Computed values

| formula | symmetry | system | functional | remark | calculated smallest direct gap [eV] | measured |
|---|---|---|---|---|---|---|
| Y2GeMoS8 | I-4m2 | (001) plane strained biaxially by -3% | B3LYP | - | 2.005 | - |
| Li3CuC2O6 | C2/m | 12 GPa | r2SCAN0 | - | 4.240 | - |
| SnSi4Ge5 | Cm | under uniaxial strain of -3% in the [001] direction, other dimensions fixed | r²SCAN | - | 0.775 | - |
| rock-salt MgO | - | - | LDA | - | 4.597 | band gap 7.8 eV (direct) |
| diopside (CaMgSi2O6) | C2/c | (001) plane strained biaxially by +2% | LDA | - | 5.037 | - |
| lead oxide (Pb2O3) | P2_1/c | - | GGA-PBE | - | 1.227 | - |
| silver tantalum niobium oxide (Ag2TaNbO6) | R3 | - | GGA-PBE | - | 1.740 | - |
| In2GeSiO7 | Pm | cell parameters taken from Y2GeSiO7 | HSE06@PBE | - | 3.123 | - |
| NbOCl3 | P42/mnm | at 4.5 GPa | HSE06@PBE | - | 3.986 | - |
| CsBa2PI2 | P-6m2 | +3.38% [0001]/[11-20] shear strain | B3LYP | - | 2.394 | - |
| Zn2SnGeO6 | R3 | (0001) plane strained biaxially by +2% | rVV10+U | - | 1.655 | - |
| magnesium zinc oxide (Mg2Zn3O5) | Imm2 | - | HSE06@PBE | - | 3.220 | Zn0.6Mg0.4O (alloy, wurtzite, P63mc): optical gap 4.35 eV (film, 298 K, direct-gap plot, excitonic edge, barrier layer, optical transmittance) |
| SrAgSF | P4/nmm | - | r²SCAN | - | 1.691 | - |
| cubic SrTiO3 | Pm-3m | +2% uniaxial strain along [001], other dimensions held | LDA | - | 2.053 | unstrained SrTiO3 (perovskite, Pm-3m): smallest direct gap 3.75 eV (ellipsometry) |
| 1T-HfS2 | - | under uniaxial strain of +2% in the [11-20] direction, other dimensions fixed | LDA | - | 1.516 | - |
| strontium cadmium oxide (SrCdO2) | P4/mmm | - | r²SCAN | - | 0.910 | - |
| indium aluminum oxide (In3AlO6) | Cm | - | HSE06@PBE | - | 2.931 | - |
| In2TeSe | - | two-dimensional structure, isotropic in-plane strain of +2% | HSE | - | 1.960 | - |
| indium gallium aluminum arsenide (In2GaAl4As7) | Imm2 | - | GGA-PBE | - | 0.556 | - |
| gallium aluminum nitride (GaAl2N3) | I-4m2 | - | LDA | - | 3.257 | GaAl2N3 (alloy, P63mc): band gap 4.87 eV (film, optical transmittance and reflectance) |
| MgSiO3 | R32 | -2.4% uniaxial deformation along [1-100] | r²SCAN | - | 5.928 | unstrained MgSiO3 (enstatite, Pbca): band gap 8.8 eV (300 K, normal-incidence specular reflectance) |
| SiSn | P63mc | - | B3PW91 | - | 1.217 | - |
| strontium palladium oxide (Sr2PdO3) | Immm | +2% uniaxial deformation along [001] | GW (G0W0 from PBE) | - | 2.166 | - |
| PtPdSe2S2 | P2_1 | +1.5% uniaxial deformation along [100] | HSE | - | 1.578 | - |
| HfGeO4 | Cmmm | - | GGA-PBE | - | 1.210 | - |
| InGaPSb | P3m1 | at 6 GPa | GGA-PBEsol | - | 0.181 | - |
| lithium tantalum niobium oxide (Li2TaNbO6) | Pmm2 | - | SCAN | - | 2.451 | - |
| PbSiC2 | P3m1 | - | GW (G0W0 from PBE) | - | 0.894 | - |
| tungsten molybdenum sulfide (WMoS4) | - | two-dimensional structure, cell parameters taken from WMoSe4 | GLLB-SC | - | 1.588 | - |
| zinc-blende GaSb | - | 2 GPa | HSE | doubtful: the step to a band edge, which was taken from another method's bands, may not hold here | 1.171 | GaSb (F-43m) at ambient pressure: band gap 0.67 eV |
| bismuth aluminum oxide (BiAlO3) | P4mm | cell parameters taken from BiRuO3 | LDA | - | 1.657 | - |
| ZrSi2O6 | C2 | +3.6% uniaxial deformation along [010] | GGA-PBE | - | 5.490 | - |